Computed values

HSE run on Ca4AgAu2Bi [R-3m] finished: DOS near E_F (about ±0.4 eV) = 0.362 states/eV per atom, Voigt–Reuss–Hill shear modulus = 16.64 GPa, Young's modulus (Voigt–Reuss–Hill average) = 43.44 GPa, elastic stiffness coefficient c11 = 68.21 GPa, elastic stiffness coefficient c12 = 37.82 GPa, elastic stiffness coefficient c13 = 23.80 GPa
SevenNet-l3i5 (machine-learned potential) run on (010)-oriented Mg5CdS6 surface [C2/m], 11.1-Å-thick slab finished: surface energy γ = 0.81 J m-2
HSE run on TiV2MoO10 [P4], neutral vacant O site (Va_O) (next to 1 Mo), 28-atom supercell (remark: doubtful: differences from other cells or methods may come from unequal k-meshes, smearings or other settings) finished: largest local spin magnetic moment μ_spin = 1.017 μB
GW (G0W0 from r²SCAN) run on post-perovskite magnesium metagermanate finished: calculated largest eigenvalue gap in the neighborhood of the Fermi level = 5.378 eV, calculated energy gap between occupied and unoccupied states = 5.378 eV; vs measured: MgGeO3 (Pbca): optical gap = 5.68 eV (polycrystal, 295 K, diffuse reflectance)
SevenNet-l3i5 (machine-learned potential) run on Zn6SnO8 [Fm-3m] finished: mean atomic volume = 11.2 Å3/atom
GGA-PBEsol run on MoSeTe, Bi substituting for Te (BiTe) in a sheet, substitution level 1/12 (remark: doubtful) finished: total spin magnetic moment of the cell = 0.500 μB, largest local spin magnetic moment μ_spin = 0.087 μB
HSE run on (110)-oriented SiSn surface [P4322], H-terminated 8.5 Å slab finished: valence band maximum below the vacuum level = 4.95 eV
MACE-MPA-0+D3(BJ) (machine-learned potential) run on SnGe2SiO8 [P2/m] finished: Θ_D (elastic) = 717.5 K